CaSnO3 (R-3, #148); MGGAC; computed largest gap near E_F 4.201 eV; computed ε(lowest unoccupied) − ε(highest occupied) 4.201 eV [measured: band gap = 4.4 eV (powder, optical absorption)]
Mg25Sn2Te27 (Cm), close pair; PBEsol0; computed largest gap near E_F 2.426 eV; computed ε(lowest unoccupied) − ε(highest occupied) 2.426 eV
Zn2PN3 (Cmc21, #36); optPBE-vdW; computed largest gap near E_F 2.784 eV; computed ε(lowest unoccupied) − ε(highest occupied) 2.784 eV [measured: band gap = 4.2 eV (powder, N K-edge X-ray emission and absorption spectroscopy)]
In6PAs5 (R3); HSE06; computed largest gap near E_F 0.585 eV; computed ε(lowest unoccupied) − ε(highest occupied) 0.585 eV
Sn2F3Cl (P213, #198), Br-on-Cl substitution, site fraction 1/4; r2SCAN; computed largest gap near E_F 3.798 eV; computed ε(lowest unoccupied) − ε(highest occupied) 3.798 eV
1:2 ordered perovskite Ba3MgTa2O9; DD-RSH-CAM; computed largest gap near E_F 6.177 eV; computed ε(lowest unoccupied) − ε(highest occupied) 6.177 eV
Zn2SSe (Pmc21), neutral Zn vacancy (site 4 of 4), 32-atom cell; r2SCAN; computed largest gap near E_F 2.256 eV; computed ε(lowest unoccupied) − ε(highest occupied) 0.000 eV
PtTeCl2, neutral Te-on-Pt antisite in a sheet, 32-atom cell; r2SCAN; computed largest gap near E_F 1.756 eV; computed ε(lowest unoccupied) − ε(highest occupied) 1.756 eV
Co3C2Se2O10 (C2/m, #12); HSE06; computed largest gap near E_F 3.445 eV; computed ε(lowest unoccupied) − ε(highest occupied) 3.445 eV; max. atomic spin moment m_s 2.745 μ_B
Ga3B2As5 (Imm2, #44); PBEsol (remark: doubtful: it relaxed to a cell whose proportions differ from the given one's by over 8%); computed largest gap near E_F 0.470 eV; computed ε(lowest unoccupied) − ε(highest occupied) 0.470 eV
Cd4SeTe3 (Pm), neutral Cd-on-Te antisite (site 3 of 6), 32-atom cell; HSE06; computed largest gap near E_F 0.806 eV; computed ε(lowest unoccupied) − ε(highest occupied) 0.000 eV
chalcopyrite ZnSnAs2 (I-42d), Cu substituting for Zn, 1 in 8; r²SCAN+rVV10; computed largest gap near E_F 0.249 eV; computed ε(lowest unoccupied) − ε(highest occupied) 0.000 eV [measured: undoped ZnSnAs2 (I-42d): band gap = 0.75 eV]
ordered BaSe0.25Te0.75 (Cmmm, #65), P-on-Se substitution, site fraction 1/4; HSE06 (remark: doubtful: the k-mesh, or the interpolation on it, may be too coarse); computed largest gap near E_F 1.649 eV; computed ε(lowest unoccupied) − ε(highest occupied) 0.000 eV
ordered Sc0.875Al0.125N (Pmmm, #47); HSE06; computed largest gap near E_F 1.085 eV; computed ε(lowest unoccupied) − ε(highest occupied) 1.085 eV
In6P4AsSb (C2), neutral O interstitial, 36-atom cell; MGGAC; computed largest gap near E_F 1.233 eV; computed ε(lowest unoccupied) − ε(highest occupied) 1.233 eV
NaCu2H2Se2O10 (C2/m, #12), neutral Cu monovacancy, periodic cell with 34 atoms; PBEsol; computed largest gap near E_F 1.526 eV; computed ε(lowest unoccupied) − ε(highest occupied) 0.145 eV